First-principles data

Within PET-OMAD-S (machine-learned potential), Al2Cu2Zn2ZrHf in P-4m2 is found to have a mean atomic volume of 15.3 Å3/atom.

ScNbAl4 in F-43m was studied in HSE06, where its mean atomic volume equals 16.7 Å3/atom.

AlGa2B2P5 in R3m was studied in PBEsol, where its mean atomic volume equals 16.6 Å3/atom.

wolframite-type NiMoO4 in P2/c (+1.2% uniaxial strain along [100]) was studied in PBEsol (remark: not the ground state), where its mean atomic volume equals 10.3 Å3/atom.

CsLi2Au3Br6 in C2/m was studied in r²SCAN+SOC, where its mean atomic volume equals 33.3 Å3/atom.

Within PET-MAD-S 1.6+D3(BJ) (machine-learned potential), AlN in P42/mnm (+1% biaxial strain in the (110) plane) is found to have a mean atomic volume of 10.9 Å3/atom. In the lab, unstrained AlN (P63mc) shows a volume of 10.43 Å³/atom (diffraction).

Within optPBE-vdW, Ge3Sb2Se2Te4 in R3m is found to have a mean atomic volume of 29.8 Å3/atom.

Al5W in P6_322 was studied in r2SCAN, where its mean atomic volume equals 15.1 Å3/atom.

Within PET-OMAD-S (machine-learned potential), Ag2CaSrP2 in P-3m1 is found to have a mean atomic volume of 21.3 Å3/atom.

OsOBr2 in Immm was studied in HSE06+D3(BJ), where its mean atomic volume equals 20.2 Å3/atom.

Within HSE06, VHfSi2C4 in P3m1 is found to have a mean atomic volume of 11.9 Å3/atom.

InRb2KF4 in Pm was studied in r2SCAN, where its mean atomic volume equals 21.5 Å3/atom.